DFT results

1. triclinic ordered Hf0.5Zr0.5S2 (P-1, triclinic): PET-OMat-S+D3(BJ) (machine-learned potential) volume 21.7 Å³ per atom
2. K3TaNb2O9 (Cmmm), +1.6% biaxial strain in the (001) plane: PBEsol lattice constant a 5.729 Å, lattice constant b 17.19 Å, lattice constant c 3.965 Å, density 5.341 g/cm³, mean distance to the nearest neighbour 2.170 Å, shortest distance from Nb to its first shell of neighbours 1.983 Å
3. rhombohedral ordered LiTa0.5Nb0.5O3 (R-3, rhombohedral), under 4 GPa: HSE06@PBE calculated smallest direct gap 4.902 eV
4. trigonal SrGe2Si2 (P-3m1, trigonal): r2SCAN elastic constant C33 80.63 GPa, elastic constant C44 47.86 GPa, Poisson's ratio (Hill average) 0.241, longitudinal speed of sound in a polycrystal 4.778 km/s, transverse speed of sound in a polycrystal 2.790 km/s, elastic Debye temperature 324.3 K
5. trigonal MgSiN2 (P3m1, trigonal): r2SCAN calculated smallest direct gap 2.003 eV [lab value: MgSiN2 (Pna21): smallest direct gap = 6.35 eV (film, optical transmittance)]
6. rhombohedral TaAgS3 (R3c, rhombohedral): PBEsol (remark: doubtful) static dielectric constant 39.9
7. trigonal ordered MoS0.5Se1.5 (P3m1, trigonal): LDA volume 18.7 Å³ per atom
8. ZnO (F-43m): vdW-DF-C09 bulk modulus 149 GPa [lab value: ZnO (P63mc): bulk modulus = 143.6 GPa (ultrasonics)]
9. Rb4Si2GeCS2 (Cm), +2.4% uniaxial strain along [100]: PBE (remark: doubtful) hole mass (harmonic mean over directions) 2.398 m_e
10. rhombohedral ordered K3Ta0.5Nb0.5Se4 (R3, rhombohedral): PBE volume 34.0 Å³ per atom
11. monoclinic AlGaS3 (Cc, monoclinic), +0.75% (001) biaxial strain: PBEsol calculated band gap 2.19 eV
12. Cr4Pd4Ga2Si5 (I4/mmm): PBE volume 14.7 Å³ per atom
13. monoclinic FeC2N2S2 (C2/m, monoclinic): rev-vdW-DF2 formation energy 0.14 eV per atom
14. tetragonal ordered Sc0.25Ga0.25Al0.5N (P4/mmm, tetragonal): r2SCAN elastic Debye temperature 941.5 K
15. In2PAs (P-4m2): GFN1-xTB (tight binding) bulk modulus 60 GPa
16. hexagonal CuAu2LiSe2 (P-6m2, hexagonal): PBEsol (remark: doubtful) density of states within about 0.2 eV of the Fermi level 0.172 states/eV per atom